Simulation summary

compound	space group	system	expt.	method	remark	result
SnSiC2	P-4m2	-	-	GGA-PBE	without LO-TO splitting	highest-frequency Γ mode without LO–TO splitting 680 1/cm
NiAl3	C2/m	-	NiAl3 (orthorhombic, Pnma): formation enthalpy = -150.6 kJ/mol (298 K)	r2SCAN meta-GGA	doubtful: it includes the strain energy of another functional's geometry	enthalpy of formation -0.2 eV atom⁻¹
HfSiC2	P-4m2	-	-	GGA-PBE	-	calculated bandgap 0.0 eV
1T-PtSe2	P-3m1	-	-	vdW-DF-cx	-	compression modulus 59 GPa
CdHg2S3	C222	-	-	Stillinger-Weber (force field)	-	Hill-averaged shear modulus GH 29.46 GPa; Hill Young's modulus EH 76.92 GPa
MoZrSe4	P-6m2	(0001) in-plane biaxial strain of +1%	-	rev-vdW-DF2	-	V/N 23 A^3/atom
Ge3C	Cm	-	-	PET-MAD-S 1.6 (machine-learned potential)	without LO-TO splitting	highest-frequency Γ mode without LO–TO splitting 609 1/cm
Ga4AlAs3Sb2	Cm	(001) in-plane biaxial strain of -1.6%	-	GGA-PBE	-	lattice constant a 13.69 Å; length of lattice vector b 4.132 Å; lattice constant c 10.29 Å; volumetric mass density 5.031 g/cm³; average nearest-neighbor distance 2.509 Å; shortest Al nearest-neighbour distance 2.475 Å
ZrNbP	Pnma	-	volume = 17.08 Å³/atom (diffraction)	PET-MAD-S 1.6 (machine-learned potential)	-	V/N 17 A^3/atom
Li4SiO4	Cmcm	-	Li4SiO4 (P21/m): formation enthalpy = -552.5 kcal/mol, or -2.6621 eV/atom (298 K, crystalline, from the elements)	GGA-PBE	doubtful: it includes the strain energy of another functional's geometry	enthalpy of formation -2.3 eV atom⁻¹
AlB2P2Sb	P3m1	under 5 GPa pressure	-	GGA-PBE	-	volumetric strain -4.423 %
Sn3Ge3N8	Imm2	-	-	GGA-PBE	doubtful: it includes the strain energy of another functional's geometry	enthalpy of formation 0.2 eV atom⁻¹
In2Ga3Al3N8	Pm	under +3.38% shear between [001] and [010]	-	HSE06@PBE	-	calculated bandgap 2.1 eV
Bi2S3	-	nanosheet, uniaxial strain of +6% parallel to the shortest primitive vector	-	GGA-PBE	-	average nearest-neighbor distance 2.781 Å; z_max − z_min of the atomic positions 6.477 Å; shortest Bi nearest-neighbour distance 2.726 Å; d_max from Bi to its first coordination shell 3.037 Å; in-plane transverse strain -1.635 %
Ca6N2PSb	P4/mmm	-	-	GGA-PBEsol	-	softest optical mode frequency at q = 0 (negative if unstable) 91.52 1/cm
Ta2WMoP4	Pm	-	-	GGA-PBE	-	lattice constant a 5.831 Å; length of lattice vector b 3.344 Å; lattice constant c 6.344 Å; volumetric mass density 10.28 g/cm³; average nearest-neighbor distance 2.476 Å; cell angle beta (conventional cell) 90.06 deg
EuTe	Fm-3m	-	a = 6.598 Å, density = 6.48 g/cm³	GGA-PBEsol	-	lattice constant a 6.373 Å; volumetric mass density 7.176 g/cm³; average nearest-neighbor distance 3.186 Å
SbAlNAs	P3m1	lattice parameters set to GaAlNAs values	-	SCAN	-	density of states within about 0.2 eV of the Fermi energy 0.146 states/eV per atom
SnPI	Cm	under +2.25% shear between [010] and [001]	-	r2SCAN meta-GGA	-	strain energy per atom 0.782 meV atom⁻¹; shearing stress 0.346 GPa
PbTi2SnO6	P4/mmm	at 6 GPa	-	GGA-PBEsol	-	mh* (harmonic average over directions) 0.373 m_0
Ba2SnNbO6	P4/mmm	-	-	GGA-PBEsol	-	V/N 14 A^3/atom
Sn3SiTe8	P-3m1	-	-	PBE+D3(BJ)	-	volumetric mass density 6.716 g/cm³; average nearest-neighbor distance 2.965 Å; lattice constant a 4.191 Å; lattice constant c 22.84 Å; average of the 3 shortest interatomic distances from the Te site 2.969 Å
ZrS2	P-3m1	-	-	GW (G₀W₀@PBEsol)	-	calculated Eg^dir 2.373 eV
NaSnP	P6_3mc	(10-10) in-plane biaxial strain of +3%, no out-of-plane cell relaxation	-	AM05	-	CBM effective mass 0.27 m_0
ZrNBr	-	nanosheet, biaxial in-plane strain ε = +2%	-	HSE06 hybrid DFT	-	calculated Eg^dir 3.010 eV
Li2TaNbO6	R3	uniaxial strain ε = -2% along [0001]	-	optB88-vdW	-	calculated bandgap 3.4 eV
TaN	P6_3/mmc	lattice parameters set to MoN values	-	LAK	-	density of states within about 0.2 eV of the Fermi energy 0.242 states/eV per atom; avg. Fermi velocity vF 5.290 10⁵ m/s
PbZn3SeSTe2	Cm	-	-	GGA-PBE	-	V/N 28 A^3/atom
KLiH2O2	P-4m2	-	-	RPBE+D3	-	enthalpy of formation -1.2 eV atom⁻¹
awaruite (FeNi3)	-	-	FeNi3 (phase not stated): Debye temperature = 400 K (calorimetric, approximate value, specific heat)	SevenNet-l3i5 (machine-learned potential)	-	longitudinal sound velocity vl (polycrystalline) 5.977 km/s; transverse wave speed cT in a polycrystalline solid 3.138 km/s; Debye temperature from elastic constants 468.8 K
HfTiNbN3	P-3m1	P-3m1 order with 0% unlike pairs	-	PET-OMat-S (machine-learned potential)	-	energy relative to the ordered P3m1 structure 12.86 meV atom⁻¹
MgPbO2	P4/nmm	-	-	PET-OMAD-S (machine-learned potential)	-	V/N 18 A^3/atom